PET-OMat-S (machine-learned potential) predicts that magnesium germanium nitride (space group R3m) has an average volume per atom of 12 A^3/atom. PET-OMAD-S (machine-learned potential) gives Sn3Si2GeC6 (space group Cm) an average volume per atom of 13 A^3/atom. DFT (PBEsol) gives K2HgO2 (space group I4/mmm) an average volume per atom of 21 A^3/atom. Experiment gives it a volume of 21.47 Å³/atom (diffraction). DFT (PBEsol) predicts that Ga2AlSb2As (space group Cm) has an average volume per atom of 27 A^3/atom. PET-MAD-S 1.6 (machine-learned potential) predicts that Ge5C7 (space group Cm) has an average volume per atom of 12 A^3/atom. PET-OMAD-S (machine-learned potential) gives magnesium silicon phosphide (space group Pna2_1) an average volume per atom of 21 A^3/atom. Experimentally, MgSiP2 (I-42d) has a volume of 20.65 Å³/atom (diffraction). DFT-LDA gives hexagonal sodium antimonide an average volume per atom of 27 A^3/atom. In the lab, it shows a volume of 29.48 Å³/atom (diffraction). SevenNet-0 (machine-learned potential) gives ZrTiSi4 (space group Amm2) an average volume per atom of 16 A^3/atom. PW91 gives Ga6AsN5 (space group P31m) an average volume per atom of 14 A^3/atom. PET-OMat-S (machine-learned potential) predicts that zincblende aluminum antimonide has an average volume per atom of 30 A^3/atom. When AlSb (F-43m) is measured, the volume is 28.86 Å³/atom (diffraction). MACE-MPA-0 (machine-learned potential) gives CuAlHf2O6 (space group R3) an average volume per atom of 11 A^3/atom. DFT (PBE) predicts that titanium dioxide (space group P3_221) has an average volume per atom of 20 A^3/atom. Measurements on TiO2 (P42/mnm) find a volume of 10.40 Å³/atom (diffraction).